r2SCAN run on Ti₈ScN₁₁ in C2/m, no. 12 finished: formation enthalpy = -1.7 eV per atom
band alignment in G0W0 (on r2SCAN's bands) run on triclinic WO3 in P-1, (001) surface (remark: the crystal distorts in a learned potential) finished: G0W0 ionization potential = 9.28 eV, G0W0 electron affinity of the most stable surface = 5.94 eV; vs experiment: WO3 (P21/c): electron affinity = 6.4 eV
r2SCAN run on Al₄Ir₂Mn in Immm, no. 71 finished: cell volume per atom = 14 A^3/atom
r2SCAN run on TaZr₅C₆ in C2/m, no. 12 finished: formation enthalpy = -1.0 eV per atom
r2SCAN run on Sc4Hf2C4NBr in P-3m1 finished: calculated energy band gap = 0.0 eV
r2SCAN run on Cu₃TmBa₂O₆ in P4/mmm, no. 123 finished: mass per unit volume = 6.96 g/cm³, E_compound − E_competing phases = -5 meV atom⁻¹
a hydrogen-like model (on r2SCAN+rVV10's band mass) run on Ga₃Zn₅MgSb₃N₁₂ in Pc, no. 7, nitrogen monovacancy (remark: a hydrogen-like estimate) finished: DD-RSH-CAM donor transition level below the conduction band minimum = 0.02 eV, DD-RSH-CAM energy separation between the deepest anion vacancy level and the nearer band edge = 0.02 eV
r2SCAN run on FeTcV₂ in Fm3̄m, no. 225 finished: net magnetization = 0.2 Bohr magnetons per atom
r2SCAN run on Os₂Mo₂N in P6₃/mmc, no. 194 finished: cell volume per atom = 13 A^3/atom
r2SCAN, with faces that a learned potential relaxed and DFT didn't run on BaBiO₃ (barium bismuth oxide) in R3, no. 146 finished: formation energy of a 5 nm nanoparticle from MLIP-relaxed slabs (no DFT relaxation) = -1.804 eV per atom
HSE06+D3 run on ordered Hg₀.₂₅Cd₀.₇₅ClF in P3̄m1, no. 164 finished: formation enthalpy = -1.7 eV per atom
r2SCAN+rVV10 run on Cr₃Al₄Cd₂Te₁₂ in P3̄m1, no. 164, (0001) slab finished: vacuum work function = 5.0 eV
r2SCAN run on SiOS in C2, no. 5 finished: net magnetization = 0.0 Bohr magnetons per atom
r2SCAN run on Ga₆CoBa in P4/mmm, no. 123, (201) slab finished: surface energy = 0.9 J m⁻²
r2SCAN run on Zr₂KN₃ in I4/mmm, no. 139, neutral nitrogen monovacancy finished: net moment change per monovacancy (ΔM_vac) = 0.00 Bohr magnetons
r2SCAN+rVV10 run on CuNaTe in P2₁3, no. 198 finished: cell volume per atom = 26 A^3/atom; vs experiment: CuNaTe (P4/nmm): volume = 22.73 Å³/atom (diffraction)
r2SCAN run on ZnSr₂Ge₂O₇ melilite finished: formation enthalpy = -2.4 eV per atom
r2SCAN run on ordered In₀.₅Al₀.₅Se₀.₅S₀.₅ in C2/c, no. 15 finished: mass per unit volume = 3.83 g/cm³, E_compound − E_competing phases = 58 meV atom⁻¹, atomization energy per atom = 3.74 eV per atom
PBEsol run on PbIr in P6₃/mmc, no. 194 finished: shear modulus G = 50 GPa, Young's modulus E = 136 GPa
r2SCAN run on FeB-type NiY finished: mass per unit volume = 6.09 g/cm³, E_compound − E_competing phases = -28 meV atom⁻¹, atomization energy per atom = 4.76 eV per atom, density of states at the Fermi energy = 0.70 per eV per atom
r2SCAN run on Cu2Au2O3 in I41/amd, (112) surface finished: surface energy = 1.0 J m⁻²
r2SCAN run on K6SrSi4O12 in C2/m finished: mass per unit volume = 2.78 g/cm³, E_compound − E_competing phases = 47 meV atom⁻¹, atomization energy per atom = 5.25 eV per atom
r2SCAN+rVV10 run on Bi₄Y₂O₈Te in I4/mmm, no. 139 finished: bulk elastic modulus = 64 GPa
HSE06 run on Re₃W₂O₂N₈H₅ in Cm, no. 8 finished: calculated energy band gap = 0.9 eV
r2SCAN+rVV10 run on Sn₂Th₃Ca₄As₈ in R3̄m, no. 166 finished: shear modulus G = 42 GPa, Young's modulus E = 102 GPa
r2SCAN run on FeNi2B in Pnma finished: cell volume per atom = 10 A^3/atom
r2SCAN run on Ga₄CoFe₁₈Te₄ in P4/mmm, no. 123 finished: mass per unit volume = 7.58 g/cm³, E_compound − E_competing phases = 125 meV atom⁻¹, atomization energy per atom = 4.07 eV per atom, density of states at the Fermi energy = 0.42 per eV per atom
r2SCAN run on tetragonal lithium metaborate finished: cell volume per atom = 7 A^3/atom; vs experiment: LiBO2 (P21/c): volume = 9.26 Å³/atom (diffraction)
r2SCAN run on Mg2FeTi3N6 in P2/m finished: net magnetization = 0.0 Bohr magnetons per atom
r2SCAN run on AuPtTi₄C₃ in P2₁/m, no. 11, (001) slab finished: surface energy = 0.9 J m⁻²
r2SCAN run on YNbO4 in I41/amd, (101) surface finished: ionization potential = 6.2 eV
r2SCAN+rVV10 run on N-phase sodium metaniobate finished: bulk elastic modulus = 126 GPa; vs experiment: NaNbO3 (Pbcm): bulk modulus = 157.5 GPa (298 K)